Q: What does HSE06 give for CdSnI6 (R3)?
A: The calculated band gap is 1.67 eV.

Q: What does HSE06 give for CoOs2P6 (P-1)?
A: The calculated band gap is 1.07 eV.

Task: estimate the HSE06 result for ordered In0.5Ga1.5O3 (R-3).
Answer: calculated band gap 3.90 eV
As measured, In0.5Ga1.5O3 (alloy) has a band gap of 4.55 eV (PLD film).

Task: estimate the HSE06 result for LuCuZnAs2 (Pnma).
Answer: calculated band gap 0.36 eV

Task: estimate the HSE06 with spin-orbit coupling result for CuGa2AsSe2 (I-4m2).
Answer: calculated band gap 0.81 eV

Task: estimate the HSE06 result for CdGe7Te8 (R3m).
Answer: calculated band gap 0.68 eV

Q: What does r²SCAN give for BaCaPCl (R3m)?
A: The calculated band gap is 1.63 eV.

Task: estimate the r²SCAN result for Re2SiO6 (P-31m).
Answer: calculated band gap 0.66 eV

Q: What does HSE06 give for BaCu2SiTe4 (P3121)?
A: The calculated band gap is 1.52 eV.

Q: What does r²SCAN give for MgHf2N3 (C2/m)?
A: The calculated band gap is 0.00 eV.

Task: estimate the DD-r²SCANH with spin-orbit coupling result for 3R-CuAlO2.
Answer: calculated band gap 3.92 eV

Q: What does r²SCAN give for TaP (I41md)?
A: The calculated band gap is 0.00 eV.
Experiment gives TaP (I41md) a band gap of 0 eV (metallic, no gap).